Simulation summary

- Cs2PtI6 (Fm-3m), (001) in-plane biaxial strain of +2.4%: PBEsol mean atomic volume 40.7 Å³ per atom; vs lab value: unstrained Cs2PtI6 (Fm-3m): volume 38.59 Å³/atom (diffraction)
- Sr2PdO3 (Immm): PBE mean atomic volume 15.5 Å³ per atom; vs lab value: volume 15.05 Å³/atom (diffraction)
- KBrF4 (I4/mcm): r2SCAN mean atomic volume 17.4 Å³ per atom; vs lab value: volume 17.61 Å³/atom (diffraction)
- Ge2CSe6 (C222): LDA calculated band-gap energy 0.00 eV
- PbSi3C2Ge2 (Pmm2): PBE mean density of states in a window of roughly ±0.2 eV centred on EF 0.190 states/eV per atom
- GaAl2B2N5 (R3m), fixed InAl2B2N5 cell: PBEsol electron effective mass 0.41 m_e
- VWN2 (R-3m): LAK (remark: doubtful) mean density of states in a window of roughly ±0.2 eV centred on EF 0.779 states/eV per atom, average band velocity magnitude at EF 4.454 10⁵ m/s
- Nb2Ir3Co3 (P-4m2): PBEsol mean density of states in a window of roughly ±0.2 eV centred on EF 0.651 states/eV per atom
- SnCSi (Cm): PBE mean density of states in a window of roughly ±0.2 eV centred on EF 0.179 states/eV per atom
- Pb2SnTiO6 (P4/mmm): PBEsol electron effective mass 0.28 m_e
- TaTe2, sheet: PBEsol mean density of states in a window of roughly ±0.2 eV centred on EF 1.020 states/eV per atom
- CrGeTe3, sheet, in-plane strain: -2.4%, biaxial: PBE (remark: doubtful: the k-mesh, or the interpolation on it, may be too coarse) total magnetic moment per atom 0.58 μB/atom